Computed values

Within HISS, InCu<sub>8</sub> (space group I4/mmm, No. 139) is found to have a calculated bandgap energy of 0.00 eV.
The (10-10) surface of Au2Cu3InSn6 (space group P-3m1) (3.7 Å film) was studied in WC, where its calculated bandgap energy equals 0.00 eV.
Within HSE06, In<sub>2</sub>AgAu<sub>6</sub> (space group P4<sub>2</sub>/mnm, No. 136) is found to have a calculated bandgap energy of 0.00 eV.
The (11-20) facet of NbScN<sub>2</sub> (space group P6<sub>3</sub>/mmc, No. 194) (4.6 Å thick layer) was studied in HSE06, where its calculated bandgap energy equals 0.00 eV.
The (010) surface of CuAlSTe (space group Cc) (4.0 Å film) was studied in HSE03, where its calculated bandgap energy equals 3.05 eV.
BaH2TeO2F4 (space group Pmn21) was studied in r2SCAN, where its calculated bandgap energy equals 5.45 eV. Experimentally, BaH2TeO2F4 (Pmn21) has an optical gap of 5.9 eV.
Within HSE06, a (001) film of AgHf (approximately 13 Å thick, with Ti on the outermost Hf sites) is found to have a calculated bandgap energy of 0.00 eV.
Within r2SCAN, the (10-10) facet of Cu<sub>2</sub>AuY<sub>3</sub>Mg<sub>3</sub> (space group P-62m, No. 189) (12.8 Å thick layer) is found to have a calculated bandgap energy of 0.00 eV.
BiInTe (space group Pnma, No. 62) was studied in HSE06, where its calculated bandgap energy equals 1.01 eV.
A (100) film of Zn<sub>3</sub>Ru (approximately 7 Å thick, with Ag on the outermost Zn sites) was studied in HSE06, where its calculated bandgap energy equals 0.00 eV.
In<sub>3</sub>ZnAu<sub>2</sub>Y<sub>2</sub>Ca (space group Imm2, No. 44) was studied in r2SCAN, where its calculated bandgap energy equals 0.00 eV.
Sn<sub>2</sub>Au<sub>2</sub>Sr<sub>3</sub> (space group C2/m, No. 12) was studied in HSE06, where its calculated bandgap energy equals 0.00 eV.
Within HSE06, the (100) surface of TiPd5Cu2 (space group I4/mmm) (5.9 Å film) is found to have a calculated bandgap energy of 0.00 eV.
Within PBEsol, TiSc<sub>4</sub>Sb<sub>5</sub> (space group I4/mmm, No. 139) is found to have a calculated bandgap energy of 0.00 eV.
The (100) facet of GaAuMg<sub>6</sub> (space group I4/mmm, No. 139) (9.8 Å thick layer) was studied in PBEsol, where its calculated bandgap energy equals 0.00 eV.
Within rVV10, a sheet of Sn<sub>3</sub>Ge<sub>2</sub>S<sub>2</sub>Se<sub>8</sub> (space group Cm, No. 8) (thickness 1 layer) is found to have a calculated bandgap energy of 0.23 eV.